{"formula": "B1 AgCl(001) surface", "case": "10.9 Å thick film", "xc": "PBEsol", "CBM depth below vacuum [eV]": 4.5, "measured": "AgCl (Fm-3m): electron affinity 3 eV"}
{"formula": "chalcopyrite MgSiP2(110) surface", "sg": "I-42d", "case": "8.1 Å thick film", "xc": "r²SCAN", "CBM depth below vacuum [eV]": 4.2}
{"formula": "GeSb2Te4", "sg": "R3m", "case": "ultrathin sheet, 1-layer-thick film", "xc": "revTPSS", "remark": "doubtful", "CBM depth below vacuum [eV]": 4.7}
{"formula": "PbF4", "sg": "I4/mmm", "case": "ultrathin sheet, 2 ML", "xc": "PBE+D3", "CBM depth below vacuum [eV]": 8.1}
{"formula": "CsCl-type CsI(110) surface", "case": "16.5 Å thick film", "xc": "rSCAN", "CBM depth below vacuum [eV]": 1.3, "measured": "CsI (Pm-3m): electron affinity 0.1 eV"}
{"formula": "wurtzite InP(11-20) surface", "sg": "P63mc", "case": "8.4 Å thick film", "xc": "PBE+D4", "CBM depth below vacuum [eV]": 3.9, "measured": "InP (zincblende, F-43m): electron affinity 4.38 eV"}
{"formula": "paratellurite (TeO2)", "case": "(001) surface, 9.3 Å thick film", "xc": "PBE+D3(BJ)", "CBM depth below vacuum [eV]": 3.3}
{"formula": "RbKS3(100) surface", "sg": "Cmc21", "case": "7.4 Å thick film", "xc": "r²SCAN", "CBM depth below vacuum [eV]": 2.7}
{"formula": "ordered In0.4Ga0.2Al0.4As(010) surface", "sg": "Cm", "case": "4.2 Å thick film", "xc": "PBE", "CBM depth below vacuum [eV]": 3.6}
{"formula": "CsBiF6", "case": "(11-20)-oriented film, ~8 Å thick, outermost F replaced by H", "xc": "PBEsol", "CBM depth below vacuum [eV]": 4.4}
{"formula": "KSbSe2(001) surface", "sg": "P2/c", "case": "12.5 Å thick film", "xc": "PBEsol", "CBM depth below vacuum [eV]": 4.0}
{"formula": "AlN(11-20) surface", "case": "6.3 Å thick film", "xc": "vdW-DF-cx", "CBM depth below vacuum [eV]": 3.1, "measured": "AlN (P63mc): electron affinity 1.9 eV"}